{"compound": "WMoSe2Te2", "space_group": "Pmn21", "system": "sheet, 3 layers", "method": "PBE+D3(BJ)", "remark": "doubtful", "work function [eV]": 4.23}
{"compound": "CdMgSTe", "space_group": "P3m1", "system": "(11-20) surface, 8.6 Å film", "method": "PBE+D3", "ionization potential [eV]": 5.73}
{"compound": "MnP-type IrSi", "system": "gallium dopant on a silicon site, 1 in 16", "method": "PBE", "density of states within about 0.4 eV of the Fermi level [states/eV per atom]": 0.379}
{"compound": "In2SbBi", "space_group": "P4mm", "method": "vdW-DF-cx", "density of states within about 0.2 eV of the Fermi level [states/eV per atom]": 0.272, "mean Fermi velocity [10⁵ m/s]": 6.440}
{"compound": "IrTe2", "space_group": "C2/m", "system": "(1 0 0) surface, 10.0 Å film", "experimental value": "bulk IrTe2 (C2/m): band gap = 0 eV (a metal, no gap)", "method": "PBEsol", "calculated band gap [eV]": 0.00}
{"compound": "Se", "space_group": "P3121", "system": "bismuth on a lattice site, 1 in 27", "method": "r2SCAN+D3(BJ)", "remark": "doubtful: it includes the strain energy of another functional's geometry", "substitution energy [eV]": 0.06}
{"compound": "CuFeI4", "space_group": "P2/m", "system": "atomically thin sheet, 1 layer", "method": "rev-vdW-DF2", "formation energy [eV/atom]": -0.32}
{"compound": "BaCdPF", "space_group": "P4/nmm", "system": "(100) surface, 8.7 Å film", "method": "r2SCAN", "surface energy [J/m2]": 0.72}
{"compound": "Mg2SnSiN4", "space_group": "I-4", "method": "TPSS", "hole mass (harmonic mean over directions) [m_e]": 1.066}
{"compound": "MoO3-II", "space_group": "P21/m", "system": "atomically thin sheet, 1 layer", "method": "PBEsol", "electron effective mass [m_e]": 0.58}
{"compound": "Pt2Ni3Cu", "space_group": "P2/m", "method": "LDA", "density of states within about 0.2 eV of the Fermi level [states/eV per atom]": 1.560}
{"compound": "Hf3CN2", "space_group": "P6322", "system": "(10-10) surface, 4.7 Å film", "method": "PBEsol", "mean distance to the nearest neighbour [Å]": 2.111, "distance between the film's outermost nuclei [Å]": 3.076, "shortest distance between two atoms [Å]": 2.050}
{"compound": "In2AlNP2", "space_group": "P3m1", "method": "PBEsol", "volume [Å³/atom]": 20.3}
{"compound": "Co8GeSi7", "space_group": "R3", "system": "Ni substituting for Co (site 4 of 4), 1 in 16", "method": "PBEsol", "substitution energy [eV]": 0.18}
{"compound": "TiHfCN", "space_group": "P4/mmm", "experimental value": "TiHfCN (alloy, Fm-3m): Poisson's ratio = 0.21 (sound velocity)", "method": "PBE", "elastic constant C13 [GPa]": 115.5, "elastic constant C33 [GPa]": 605.0, "elastic constant C44 [GPa]": 191.9, "Poisson's ratio (Hill average)": 0.195, "longitudinal speed of sound in a polycrystal [km/s]": 7.408, "transverse speed of sound in a polycrystal [km/s]": 4.560}
{"compound": "wurtzite GaP", "space_group": "P63mc", "system": "(10-10) surface, 13.2 Å film", "experimental value": "GaP (F-43m): ionisation energy = 6.01 eV", "method": "PBEsol", "ionization potential [eV]": 5.28}